[PET-OMat-S (machine-learned potential)] B2 MnNi (#221), +1% biaxial strain in the (001) plane (remark: without LO-TO splitting): highest optical phonon frequency at Γ = 241 cm-1
[SevenNet-l3i5 (machine-learned potential)] As₂In₅PSb₂ (#44) (remark: without LO-TO splitting): highest optical phonon frequency at Γ = 295 cm-1
[PET-MAD-S 1.6 (machine-learned potential)] hexagonal close-packed zirconium, -3.6% biaxial strain in the (0001) plane (remark: without LO-TO splitting): highest optical phonon frequency at Γ = 152 cm-1
[SevenNet-l3i5+D3(BJ) (machine-learned potential)] Cs2AgGaCl6 (P-3m1), +2.4% uniaxial strain along [0001] (remark: without LO-TO splitting): highest optical phonon frequency at Γ = 257 cm-1
[PET-OMAD-S (machine-learned potential)] hcp palladium (#194), +2% biaxial strain in the (10-10) plane (remark: without LO-TO splitting): highest optical phonon frequency at Γ = 208 cm-1
[SevenNet-l3i5 (machine-learned potential)] Si₈V₃Zr (#21) (remark: without LO-TO splitting): highest optical phonon frequency at Γ = 463 cm-1
[revPBE+D3(BJ)] PbSe₂Zn (#166), -3.6% biaxial strain in the (0001) plane (remark: without LO-TO splitting): highest optical phonon frequency at Γ = 175 cm-1
[SevenNet-l3i5 (machine-learned potential)] Ge₂O₆SiZr (#123) (remark: without LO-TO splitting): highest optical phonon frequency at Γ = 892 cm-1
[PET-OMAD-S+D3(BJ) (machine-learned potential)] Ga₄S₂SeTe (#156), -1% uniaxial strain along [1-100] (remark: without LO-TO splitting): highest optical phonon frequency at Γ = 337 cm-1
[MACE-MPA-0 (machine-learned potential)] BiFe₂O₆Ti (#146) (remark: not the ground state; without LO-TO splitting): highest optical phonon frequency at Γ = 609 cm-1
[GGA-PBEsol] Au₃RbSe₂ (#164), +3.6% biaxial strain in the (0001) plane, other dimensions held (remark: without LO-TO splitting): highest optical phonon frequency at Γ = 242 cm-1
[MACE-MPA-0 (machine-learned potential)] In6Se (R-3m) (remark: without LO-TO splitting): highest optical phonon frequency at Γ = 177 cm-1
[SevenNet-l3i5 (machine-learned potential)] Al₁₀TaW (#149) (remark: without LO-TO splitting): highest optical phonon frequency at Γ = 325 cm-1
[vdW-DF-cx] SnGeO2 (P4/nmm) (remark: without LO-TO splitting): highest optical phonon frequency at Γ = 521 cm-1
[PET-MAD-S 1.6 (machine-learned potential)] rhombohedral bismuth, -0.75% biaxial strain in the (0001) plane (remark: without LO-TO splitting): highest optical phonon frequency at Γ = 111 cm-1; vs experimental value: unstrained Bi (A7, R-3m): highest zone-centre phonon 2.9 THz (A1g mode, pump-probe coherent phonon)
[MACE-MPA-0 (machine-learned potential)] AuCrTe2 (P-3m1) (remark: not the ground state; without LO-TO splitting): highest optical phonon frequency at Γ = 165 cm-1
[SevenNet-l3i5 (machine-learned potential)] AgCrTe2 (R3m) (remark: without LO-TO splitting): highest optical phonon frequency at Γ = 197 cm-1
[DFT-LDA] Bi₂SSbTe₂ (#164) (remark: without LO-TO splitting): highest optical phonon frequency at Γ = 177 cm-1
[r²SCAN] half-Heusler PtSbSc (remark: without LO-TO splitting): highest optical phonon frequency at Γ = 230 cm-1
[PET-OMat-S+D3(BJ) (machine-learned potential)] Cd2HgS3 (I-4m2), -2% biaxial strain in the (001) plane (remark: without LO-TO splitting): highest optical phonon frequency at Γ = 289 cm-1
[GGA-PBE] SiGe (R-3m), +3% biaxial strain in the (10-10) plane (remark: without LO-TO splitting): highest optical phonon frequency at Γ = 455 cm-1; vs experimental value: Si0.5Ge0.5 (diamond-type random alloy, Fd-3m): highest zone-centre phonon 490 cm⁻¹ (film, 300 K, Raman scattering)
[GGA-PBE] wurtzite indium nitride (#186), -2% biaxial strain in the (10-10) plane (remark: without LO-TO splitting): highest optical phonon frequency at Γ = 554 cm-1; vs experimental value: InN (F-43m): highest zone-centre phonon 457 cm⁻¹ (film, Raman scattering)
[MACE-MPA-0+D3(BJ) (machine-learned potential)] CaO₉Pb₂Ti₃ (#99) (remark: without LO-TO splitting): highest optical phonon frequency at Γ = 896 cm-1
[r²SCAN] MgY (#221), on the lattice of YZn (remark: without LO-TO splitting): highest optical phonon frequency at Γ = 290 cm-1
[GGA-PBEsol] CrMgO₂ (#166) (remark: not the ground state; without LO-TO splitting): highest optical phonon frequency at Γ = 528 cm-1
[DFT-LDA] GaInLu₃N₅ (#160) (remark: without LO-TO splitting): highest optical phonon frequency at Γ = 608 cm-1
[SevenNet-l3i5 (machine-learned potential)] PbSe₂Ta (#187), -3% uniaxial strain along [11-20] (remark: without LO-TO splitting): highest optical phonon frequency at Γ = 256 cm-1
[PET-MAD-S 1.6 (machine-learned potential)] AlFHfN₂ (#187) (remark: without LO-TO splitting): highest optical phonon frequency at Γ = 871 cm-1
[GFN1-xTB (tight binding)] MoS₄W, ultrathin sheet (remark: without LO-TO splitting): highest optical phonon frequency at Γ = 433 cm-1
[PBE+D3(BJ)] CaCdI₄ (#12) (remark: without LO-TO splitting): highest optical phonon frequency at Γ = 201 cm-1
[r²SCAN] ClHLi₂ (#166), +3% uniaxial strain along [1-100] (remark: without LO-TO splitting): highest optical phonon frequency at Γ = 771 cm-1
[r²SCAN] cobalt(II) selenide (CoSe) (#194), -3.6% uniaxial strain along [0001] (remark: without LO-TO splitting): highest optical phonon frequency at Γ = 265 cm-1